First-principles data

crystal  symmetry  system  functional  remark  valence band maximum below the vacuum level [eV]  measured
(001) CaZnF4 surface  I41/a  8.2-Å-thick slab  HSE06@PBE  -  10.27  -
platinum disulfide (PtS2)  -  2D slab  PBEsol  -  6.30  -
BaSrO4  Pmn21  (100) surface, 10.1 Å film  PBEsol  -  3.39  -
indium monosulfide (InS)  -  2D slab  PBE+D4  -  6.55  -
t-barium tetrafluorostannate  -  2D slab, 1-layer-thick film  PBE0@PBE  -  6.75  -
(11-20) InGaN2 surface  R3m  8.5-Å-thick slab  PW91  -  5.13  -
NbReS4  -  2D slab  HSE06@PBE  -  6.01  -
BiSb5Se2Te7  Cm  2D slab, 1-layer-thick film  LDA  doubtful  5.17  -
(100) IrSbTe surface  Pca21  12.8-Å-thick slab  LDA  -  5.03  -
(001) α-cristobalite silica surface  P41212  15.8-Å-thick slab  PBE+D3(BJ)  -  8.09  SiO2 (amorphous): ionisation energy 9.4 eV
(101) Hf2N2O surface  I4/mmm  11.2-Å-thick slab  r2SCAN  -  5.19  -
HfZrTiSnS8  -  2D slab  HSEsol  -  6.91  -
(11-20) Zn2SeTe surface  P3m1  6.2-Å-thick slab  PBEsol  -  5.65  -
MoSeTe  P63mc  2D slab, layer count 3  HSEsol  doubtful  5.92  -
(11-20) AlBN2 surface  R3m  4.3-Å-thick slab  HSE06@PBE  -  5.71  -
(11-20) Mg2SSe surface  R3m  8.3-Å-thick slab  HSE06@PBE  -  6.93  -
alpha-TiNBr  Pmmn  sheet, 1 layer  HSE06  -  6.93  -
(11-20) CuInSSe surface  R3m  4.0-Å-thick slab  PBE  -  5.43  -
Ge2S3Se  -  2D slab  PBE  doubtful  5.89  -
(10-10) wurtzite cadmium sulfide surface  -  10.7-Å-thick slab  r2SCAN  -  6.19  CdS (P63mc): ionisation energy 7.26 eV (photoemission)
(001) CdBiS2Cl surface  Pnma  12.5-Å-thick slab  PBEsol  -  5.13  -
(11-20) GaAl2PAs2 surface  P3m1  4.0-Å-thick slab  PBE  -  5.59  -
Mo2Se3Te  Pmc21  sheet, 2 layers  PBE+D3(BJ)  doubtful  4.52  -
(11-20) Ge2SiC surface  P3m1  7.1-Å-thick slab  PBEsol  -  4.67  -
(100) PbCdS2 surface  Pmn21  3.9-Å-thick slab  PBEsol  -  5.23  -
(11-20) InAlAs2 surface  P3m1  10.4-Å-thick slab  HSEsol  -  5.61  -
AuBr  P42/ncm  sheet, 1 layer  r²SCAN+D3(BJ)  -  5.55  -
Sc2InN3  P-3m1  (10-10) surface, 8.4 Å film  PBEsol  -  3.73  -
(11-20) CuPt-ordered Ga2AsSb surface  R3m  6.4-Å-thick slab  PBE  -  4.80  -
(11-20) ferroelectric lithium niobate surface  R3c  10.3-Å-thick slab  AM05  -  6.77  -
Ga2PAs  Pmn21  (100) surface, 7.9 Å film  revPBE+D3  -  5.01  -
magnesium germanium arsenide (MgGeAs2)  Pna21  (010)-oriented surface, 12.6-Å-thick slab  PBEsol+D3  -  5.21  -